Calculated properties

[PBEsol] AgBaBr6 (R-3m, rhombohedral): V/N = 30.3 A^3/atom
[r²SCAN] SSe4TeZn6 (C222, orthorhombic): theoretical density = 5.205 g/cm^3, mean nearest-neighbor separation = 2.426 angstrom, a-axis length = 5.698 angstrom, b-axis lattice constant = 17.07 angstrom, unit cell dimension c = 5.695 angstrom, mean distance d_avg of the 4 nearest atoms from the Zn site = 2.468 angstrom
[TPSS] I6KLaLi2 (R3, rhombohedral): calculated band-gap energy = 3.46 eV
[HSEsol] GeO4Ti (P21/c, monoclinic): calculated minimum direct energy gap = 3.078 eV
[r²SCAN] delta-dimanganese trioxide: V/N = 9.5 A^3/atom [expt.: Mn2O3 (Ia-3): volume 10.44 Å³/atom (diffraction)]
[rev-vdW-DF2] GePtS2Te2 (P-3m1): ΔEf = -0.28 eV atom⁻¹
[HSE12s] BaZnGa2 (Cmcm): N(E) within ~0.2 eV of EF = 0.261 states/eV per atom
[rev-vdW-DF2] HfTi3MoS10 (P3m1): ΔEf = -1.35 eV atom⁻¹
[PBEsol] Cd2Hg2STe3 (P1, triclinic) (remark: doubtful: it relaxed to a cell whose proportions differ from the given one's by over 8%): isotropic shear modulus μ (Hill approximation) = 14.03 GPa, E_VRH = 38.15 GPa, polycrystalline Poisson's ratio ν (Hill average) = 0.359, polycrystalline P-wave velocity = 3.071 km s⁻¹, transverse elastic wave velocity in the polycrystal = 1.439 km s⁻¹, Debye temperature from elastic wave velocities = 152.1 K
[PET-OMAD-S (machine-learned potential)] ordered Ga0.625Al0.375Sb (Amm2, orthorhombic) (remark: without LO-TO splitting): top zone-centre optical mode = 322 cm⁻¹
[HSE06] Ba3Fe2SnO9 (P-3m1): maximum spin magnetic moment on a single atom = 3.722 μB
[r²SCAN] Mo3V5 (P4/mmm, tetragonal): V/N = 14.1 A^3/atom
[HSE06] CrGeO3 (Pmma), spins ferromagnetic (remark: doubtful: it includes the strain energy of another functional's geometry): ΔEf = -1.75 eV atom⁻¹
[MS-B86bl] orthorhombic tridymite (silicon dioxide) (C2221, orthorhombic), uniaxial strain ε = +2% along [100]: V/N = 16.5 A^3/atom [expt.: unstrained SiO2 (C2221): volume 15.08 Å³/atom (diffraction)]
[rVV10] carbon disulphide (Pa-3, cubic): V/N = 25.6 A^3/atom
[r²SCAN] Al2Ga2Lu (I4/mmm, tetragonal), (001) biaxial strain, ε = +2%: N(E) within ~0.2 eV of EF = 0.443 states/eV per atom, direction-averaged in-plane stress σip (positive for tension) = 2.383 GPa
[PBEsol] Li7Ni3 (C2/m, monoclinic): N(E) within ~0.2 eV of EF = 0.535 states/eV per atom
[r²SCAN] CuKMgS2 (P2/c, monoclinic) (remark: doubtful: it includes the strain energy of another functional's geometry): ΔEf = -1.19 eV atom⁻¹
[PBEsol] antiperovskite Ba3OSn, at 2 GPa: calculated band-gap energy = 0.00 eV
[PBEsol] Cd3Hg2Se4Te (R3m, rhombohedral): ΔEf = -0.38 eV atom⁻¹
[PBEsol] copper(II) aluminate spinel, at 3 GPa: net magnetic moment μ = 0.14 μB/atom
[MACE-MPA-0 (machine-learned potential)] layered lithium chromite, uniaxial strain ε = +0.8% along [0001] (remark: not the ground state): strain energy per atom = 0.337 meV/atom, tension-positive uniaxial stress = 1.490 GPa
[r²SCAN] ilmenite-type ZnSnO3 (R-3), +1.5% shear strain between [11-20] and [0001]: median of the optical transition energies = 9.110 eV, strain energy per atom = 0.262 meV/atom, shear stress component = 0.470 GPa
[r²SCAN] La2V2C3 (C2/m): N(E) within ~0.2 eV of EF = 0.594 states/eV per atom